Task: estimate the PBEsol result for CoIrF6 [P-3].
Answer: total magnetic moment per atom 0.33 μ_B/atom

Q: What does WC give for GdSH [P4/nmm, #129] (at 6 gigapascals)?
A: The calculated energy band gap is 0.00 eV.

Q: What does r2SCAN+rVV10 give for Sr2RhAl [R3m] (remark: doubtful: it includes the strain energy of another functional's geometry)?
A: The ΔHf is -0.44 eV atom⁻¹.

Q: What does HISS give for MnAuNiAl [Pmmm, #47] (remark: not the ground state; doubtful: it relaxed to a cell whose proportions differ from the given one's by over 8%)?
A: The DOS near EF (about ±0.2 eV) is 0.236 states/eV per atom, the electron spin polarization in an energy window around EF is -10.96 % and the highest spin moment of any atom is 4.383 μ_B.

Q: What does PET-MAD-S 1.6 (machine-learned potential) give for MnP-type PdSi [Pnma] (at 3 GPa)?
A: The volume per atom is 14.4 Å³ per atom.
When PdSi (Pnma) at ambient pressure is measured, the volume is 14.65 Å³/atom (diffraction).

Q: What does LDA give for SrTlO₆Br [P312, #149]?
A: The bulk modulus is 93 GPa.

Task: estimate the r2SCAN result for wurtzite GaSb [P6₃mc, #186] (using the AlSb cell parameters).
Answer: average distance from each atom to its closest neighbor 2.674 Å and ⟨dNN⟩ (Ga site, 4-fold coordination) 2.678 Å

Task: estimate the PET-OMat-S (machine-learned potential) result for W2Co3Cu [R-3m].
Answer: volume per atom 12.3 Å³ per atom